Computed values

Mg2Sc2Pt3 (R-3m)
functional: PBEsol
formation energy from the elements: -0.97 eV atom⁻¹

Ca$_2$Zr$_3$O$_8$ (C2/m)
functional: r²SCAN
lattice parameter along the a axis: 11.33 angstrom
lattice constant b: 6.522 angstrom
c-axis length: 5.428 angstrom
density ρ: 4.282 g/cm^3
average nearest-neighbor distance: 2.121 angstrom
β (conventional cell): 111.2 degrees

PtNi (R$\bar{3}$m), AFM, alternating (10$\bar{1}$1) planes
functional: PBEsol
density ρ: 16.31 g/cm^3
average nearest-neighbor distance: 2.590 angstrom

MoN (P63/mmc), +1.5% shear strain between [0001] and [11-20]
functional: HSE06
DOS within ~0.2 eV of E$_F$: 0.275 states/eV per atom
energy difference ΔE with respect to the unstrained lattice: 1.882 meV per atom
shearing stress: 4.060 GPa

Mg$_4$SSe$_2$Te (C222), atomic ordering with P$\bar{4}$m2 symmetry
functional: HLE17
computed E$_{gap}$: 2.92 eV

SrRuO$_3$ (Pnma), under +2.25% shear between [100] and [010]
functional: TM
DOS within ~0.4 eV of E$_F$: 0.859 states/eV per atom

ZnIn$_2$GeAs$_4$ (I$\bar{4}$2m)
functional: LDA
formation energy from the elements: -0.15 eV atom⁻¹

C$_8$H$_8$Br$_4$ (P2$_1$/c), at 1 gigapascals
functional: r²SCAN+SOC
computed E$_{gap}$: 3.46 eV

CoPtIr$_2$Ge$_2$Si$_6$ (Pm), (001) in-plane biaxial strain of -3%
functional: r²SCAN+SOC
DOS within ~0.4 eV of E$_F$: 0.271 states/eV per atom
energy difference ΔE with respect to the unstrained lattice: 12.12 meV per atom
direction-averaged in-plane stress σ$_{ip}$ (positive for tension): -3.939 GPa

AuSbAs (P213), on the lattice of AuBiAs
functional: WC
DOS within ~0.4 eV of E$_F$: 0.428 states/eV per atom

CaCoOS (Cmc2$_1$)
functional: HSE06
largest atomic spin magnetic moment: 2.518 μ_B
measured: CaCoOS (P63mc): ordered moment 2.72 μB (for Co, 8 K, neutron powder diffraction)

Mn5Co6Ge (Immm), +1% uniaxial strain along [001]
functional: PBEsol
lattice parameter along the a axis: 3.976 angstrom
lattice constant b: 5.611 angstrom
c-axis length: 12.07 angstrom
density ρ: 8.642 g/cm^3
average nearest-neighbor distance: 2.430 angstrom
minimum first-shell distance around Co: 2.425 angstrom

Cr2Co2C (R-3m)
functional: vdW-DF2
net magnetic moment μ: 0.56 Bohr magnetons per atom

Li2O (I41/amd)
functional: rigid-ion Morse (force field)
cell volume per atom: 9.6 Å³ per atom
measured: Li2O (Fm-3m): volume 8.22 Å³/atom (diffraction)

WTl2OF5 (I4mm)
functional: r²SCAN
lattice parameter along the a axis: 6.042 angstrom
c-axis length: 8.982 angstrom
density ρ: 7.127 g/cm^3
average nearest-neighbor distance: 2.137 angstrom

C$_8$H$_6$N$_2$O$_2$S$_4$ (P$\bar{1}$), at 0.5 gigapascals
functional: HSE06+D3
computed E$_{gap}$: 1.90 eV